Calculated properties

compound	space group	system	observed	functional	remark	result
YLuO3 (yttrium lutetium oxide)	No. 156	[0001] axis strained uniaxially by +0.8%	-	PBEsol	-	lowest zone-centre optic mode frequency (negative when imaginary) 121.3 cm-1; average high-frequency dielectric constant 4.433; static refractive index n(0) averaged over directions 2.106; birefringence (n_e − n_o) -0.041
InPN2	No. 156	-	-	PBEsol	-	volume 14 A^3/atom
Au-In compound AuIn2	No. 225	-	-	PBEsol	-	incompressibility 71 GPa
MgCu2	Fd-3m	-	band gap 0 eV (a metal, no gap)	LDA (VWN)	-	calculated bandgap energy 0.0 eV
ReSnS2Se2	No. 156	-	-	rev-vdW-DF2	-	D(E) averaged from about 0.2 eV below to about 0.2 eV above E_F 0.413 states/eV per atom; spin polarization P close to the Fermi level 50.04 %; maximum atom-resolved spin moment 0.833 Bohr magnetons
Pb2SnTiO6 (lead tin titanium oxide)	No. 99	-	-	PBE+U	doubtful: it includes the strain energy of another functional's geometry	energy per atom referenced to the P4/mmm structure -36.55 meV atom⁻¹
CuAu-ordered InGaP2	P-4m2	+3% biaxial strain in the (001) plane, other dimensions held	-	GFN1-xTB (tight binding)	-	strain energy per atom 19.80 meV atom⁻¹; average in-plane normal stress (+ tensile, − compressive) 4.102 GPa
ordered GaSb0.25As0.75	No. 215	-	-	PBEsol	-	G_H 37.90 GPa; Hill Young's modulus E_H 94.64 GPa; elastic modulus C11 98.36 GPa; elastic modulus C12 44.98 GPa; elastic modulus C44 47.93 GPa; theoretical Vickers hardness (H_v, empirical model) 5.722 GPa
CdHg3STe3	No. 25	[100] axis strained uniaxially by +1.5%	-	Stillinger-Weber (force field)	-	strain energy per atom 1.044 meV atom⁻¹; uniaxial stress σ (positive in tension) 0.719 GPa
ScTaO4 (scandium tantalum oxide)	No. 65	-	-	LDA	-	CBM effective mass 0.86 m₀
BaSrZn2O2S2	No. 38	biaxial ε_∥ = -2.25%, (001) plane	-	HSE06	-	calculated lowest direct bandgap 3.811 eV
MoB2 (molybdenum boride)	No. 194	-	-	SevenNet-0 (machine-learned potential)	-	lowest zone-centre optic mode frequency (negative when imaginary) 74.49 cm-1
WTe2 (tungsten telluride)	-	two-dimensional structure	-	PBE	-	E_vac − E_CBM 3.6 eV
InLiO (indium lithium oxide)	No. 123	biaxial ε_∥ = -0.75%, (001) plane	-	r²SCAN	-	volume 13 A^3/atom
HfTi4Se10	P-3m1	+2.4% biaxial strain in the (0001) plane	-	SCAN	-	D(E) averaged from about 0.4 eV below to about 0.4 eV above E_F 0.212 states/eV per atom
Zr2Fe2AsI	No. 160	under 10 GPa	-	PBE	-	change in cell volume -6.145 %
Li2AgVF6 (lithium silver vanadium fluoride)	No. 14	-	-	PBE+U	-	volume 12 A^3/atom
SnBiBr (tin bismuth bromide)	No. 156	-	-	rVV10	-	lowest zone-centre optic mode frequency (negative when imaginary) 45.76 cm-1
HfZrSnO6 (hafnium zirconium tin oxide)	No. 156	-	-	PBEsol	-	calculated lowest direct bandgap 2.932 eV
PbSi4CGe4	Imm2	+2% biaxial strain in the (001) plane	-	RPBE	-	D(E) averaged from about 0.2 eV below to about 0.2 eV above E_F 0.115 states/eV per atom
PbCaZr2O6 (lead calcium zirconium oxide)	No. 65	-	-	r²SCAN	-	mass density 6.366 g cm⁻³; mean nearest-neighbour (NN) spacing 2.186 Å; lattice parameter along the a axis 8.106 Å; unit-cell edge length b 8.115 Å; unit-cell edge length c 4.170 Å; mean Pb-site bond distance (CN = 8) 2.730 Å
Ba2ZrTiO6 (barium zirconium titanium oxide)	No. 123	-	-	PBEsol	-	volume 14 A^3/atom
Cu-Co-Al compound CuCoAl	No. 47	at the lattice parameters of CuRhAl	-	LDA	-	magnetization M 0.0 μ_B/atom
BaSnZr2O6	Pmm2	-	-	SevenNet-l3i5 (machine-learned potential)	-	incompressibility 112 GPa
Y2InGa3N6 (yttrium indium gallium nitride)	No. 157	-	-	PBE	doubtful: it includes the strain energy of another functional's geometry	ΔH_f -0.6 eV per atom
Co2ZrSnH6	Amm2	+0.8% biaxial strain in the (001) plane	-	PBEsol	-	D(E) averaged from about 0.2 eV below to about 0.2 eV above E_F 0.488 states/eV per atom; spin polarization P close to the Fermi level -6.54 %; maximum atom-resolved spin moment 0.318 Bohr magnetons; strain energy per atom 0.697 meV atom⁻¹; average in-plane normal stress (+ tensile, − compressive) 1.858 GPa
PdPt3Ge4 (palladium platinum germanide)	No. 6	-	-	PBE	-	volume 17 A^3/atom
EuPb3	Pm-3m	-	-	PBEsol	not the ground state	calculated bandgap energy 0.0 eV
La-Ni-Cu compound LaNiCu12	No. 226	-	-	PBE	-	maximum atom-resolved spin moment 0.000 Bohr magnetons
CaZrIr6Si4 (calcium zirconium iridium silicide)	No. 191	under 3 GPa	-	PET-OMAD-S (machine-learned potential)	-	volume 15 A^3/atom
Pb3ZrTi2O9	P4mm	+1.2% biaxial strain in the (100) plane	-	PBE	-	calculated bandgap energy 1.9 eV
NbCoAl2	I-4m2	-	-	PBEsol	-	mass density 6.037 g cm⁻³; mean nearest-neighbour (NN) spacing 2.692 Å; lattice parameter along the a axis 3.807 Å; unit-cell edge length c 7.811 Å; mean Co-site bond distance (CN = 12) 2.715 Å